[DFT-PBEsol] YGaN2 (P3m1, no. 156): V/N = 14.6 Å³ per atom
[DFT (LDA)] magnesium silver antimonide (F-43m, no. 216): V/N = 21.9 Å³ per atom; vs experiment: MgAgSb (I-4c2): volume = 22.27 Å³/atom (diffraction)
[DFT-PBEsol] TiAg2In (Fm-3m, no. 225): V/N = 17.5 Å³ per atom
[PW91] MgPbSe2 (R-3m, no. 166): V/N = 25.3 Å³ per atom
[DFT-PBEsol] CsCl-type ScPt: V/N = 17.3 Å³ per atom; vs experiment: volume = 17.48 Å³/atom (diffraction)
[CHGNet 0.3.0 (machine-learned potential)] MgZnO2 (P-4m2), -2% biaxial strain in the (100) plane: V/N = 12.1 Å³ per atom
[DFT-PBEsol] normal spinel magnesium aluminum oxide: V/N = 9.5 Å³ per atom; vs experiment: volume = 9.42 Å³/atom (diffraction)
[non-SCC DFTB (tight binding)] fluorite-type silicon dioxide: V/N = 7.5 Å³ per atom; vs experiment: SiO2 (P3221): volume = 12.58 Å³/atom (298 K, diffraction)